Simulation summary

crystal, space group, theory, result, experiment
Ca3Fe2Si3O12, Ia-3d, r²SCAN+rVV10, elastic constant C33 290 GPa; elastic constant C44 82.7 GPa; elastic constant C66 82.7 GPa, "C44 85 GPa (andradite, garnet, single crystal, 298 K, 96 mol% andradite)"
Ti2SnC MAX phase, P63/mmc, PBE0, elastic constant C33 303 GPa; elastic constant C44 105 GPa; elastic constant C66 111 GPa, -
MnWO₄ (manganese tungsten oxide), P2/c, vdW-DF3-opt2, elastic constant C33 270 GPa; elastic constant C44 69.5 GPa; elastic constant C66 46.0 GPa, -
cubic FeV₂O₄, -, vdW-DF3-opt2, elastic constant C33 236 GPa; elastic constant C44 52.0 GPa; elastic constant C66 52.0 GPa, -
calcite CaCO₃, -, BLYP, elastic constant C33 81.6 GPa; elastic constant C44 31.2 GPa; elastic constant C66 44.1 GPa, "C33 83.1 GPa (calcite, single crystal, 298 K), C44 33.5 GPa (calcite), C66 43.7 GPa (calcite, single crystal)"
MgO (magnesium oxide), Fm3̄m, PBEsol, elastic constant C33 293 GPa; elastic constant C44 144 GPa; elastic constant C66 144 GPa, "C44 155.8 GPa (single crystal, 300 K)"
rhombohedral LaAlO₃, R3̄c, r²SCANh, elastic constant C33 416 GPa; elastic constant C44 126 GPa; elastic constant C66 110 GPa, "C33 411 GPa (Brillouin scattering and ultrasound), C44 121 GPa (Brillouin scattering and ultrasound), C66 93 GPa (Brillouin scattering and ultrasound)"
cubic Co₃O₄, -, LAK, elastic constant C33 302 GPa; elastic constant C44 120 GPa; elastic constant C66 120 GPa, -
PbBi₂S₄ (lead bismuth sulfide), Pnma, r²SCAN+D4, elastic constant C33 75.6 GPa; elastic constant C44 36.6 GPa; elastic constant C66 19.3 GPa, -
delta-MoN, P6₃mc, optB88-vdW, elastic constant C33 719 GPa; elastic constant C44 249 GPa; elastic constant C66 167 GPa, -
A15 Mo₃Si, Pm3̄n, optB88-vdW, elastic constant C33 456 GPa; elastic constant C44 103 GPa; elastic constant C66 103 GPa, "C44 130 GPa (single crystal, nanoindentation)"
spinel-type K₂Zn(CN)₄, -, r2SCAN, elastic constant C33 26.1 GPa, -
face-centered cubic Ag, -, BLYP, elastic constant C33 82.9 GPa; elastic constant C44 24.8 GPa; elastic constant C66 24.8 GPa, "C44 45.5 GPa (fcc, single crystal)"
bertrandite (Be₄Si₂O₇(OH)₂), -, MS2, elastic constant C33 235 GPa; elastic constant C44 94.9 GPa; elastic constant C66 64.2 GPa, -
Fe4O5, Cmcm, r²SCAN+U, elastic constant C33 293 GPa; elastic constant C44 66.4 GPa; elastic constant C66 79.9 GPa, -
Sr(NO₃)₂, Pa3̄, BLYP, elastic constant C33 32.4 GPa; elastic constant C44 10.5 GPa; elastic constant C66 10.5 GPa, C44 14.32 GPa (single crystal)
antifluorite Mg2Ge, Fm-3m, HSEsol, elastic constant C33 124 GPa; elastic constant C44 48.2 GPa; elastic constant C66 48.2 GPa, C44 46.5 GPa (sound velocities)
chalcopyrite ZnGeP₂, I4̄2d, HSEsol, elastic constant C33 141 GPa; elastic constant C44 71.7 GPa; elastic constant C66 70.2 GPa, -
Mn7SiO12, I41/acd, LDA, elastic constant C33 306 GPa; elastic constant C44 88.4 GPa; elastic constant C66 62.6 GPa, -
ZnCr₂O₄ (zinc chromium oxide), Fd3̄m, HSE06, elastic constant C33 287 GPa; elastic constant C44 99.8 GPa; elastic constant C66 99.8 GPa, -
cubic Lu₂O₃, -, r²SCAN+D4, elastic constant C33 250 GPa; elastic constant C44 84.0 GPa; elastic constant C66 84.0 GPa, -
B2 TiCo, Pm3̄m, revPBE, elastic constant C33 249 GPa; elastic constant C44 68.2 GPa; elastic constant C66 68.2 GPa, C44 68 GPa (rectangular parallelepiped resonance)
sperrylite (PtAs₂), -, BLYP, elastic constant C33 238 GPa; elastic constant C44 57.4 GPa; elastic constant C66 57.4 GPa, -
rock-salt LiBr, Fm3̄m, AM05, elastic constant C33 44.0 GPa; elastic constant C44 18.9 GPa; elastic constant C66 18.9 GPa, "C44 19.1 GPa (single crystal, 298 K)"
rutile GeO₂, -, SCAN, elastic constant C33 577 GPa; elastic constant C44 158 GPa; elastic constant C66 258 GPa, "C33 599.4 GPa (rutile structure, 298 K), C44 161.5 GPa (rutile structure, 298 K), C66 258.4 GPa (rutile structure, 298 K)"
bixbyite In₂O₃, -, rev-vdW-DF2, elastic constant C33 228 GPa; elastic constant C44 58.0 GPa; elastic constant C66 58.0 GPa, -
Re₂C (rhenium carbide), P6₃/mmc, RPBE, elastic constant C33 910 GPa; elastic constant C44 243 GPa; elastic constant C66 246 GPa, -
δ′-LiAl₃, Pm3̄m, r²SCAN+D3, elastic constant C33 153 GPa; elastic constant C44 49.2 GPa; elastic constant C66 49.2 GPa, -
RuO2, Pa-3, revTPSS, elastic constant C33 482 GPa; elastic constant C44 164 GPa; elastic constant C66 164 GPa, "C44 144 GPa (cubic Pa-3, Brillouin scattering)"
CsTi3Bi5, P6/mmm, optB88-vdW, elastic constant C33 24.6 GPa; elastic constant C44 11.8 GPa; elastic constant C66 22.9 GPa, -
B2 TlBr, -, optB86b-vdW, elastic constant C33 42.4 GPa; elastic constant C44 10.4 GPa; elastic constant C66 10.4 GPa, "C44 7.57 GPa (cubic, single crystal, 298 K)"
tetragonal Mo₂N, -, r2SCAN, elastic constant C33 425 GPa; elastic constant C44 47.4 GPa; elastic constant C66 163 GPa, -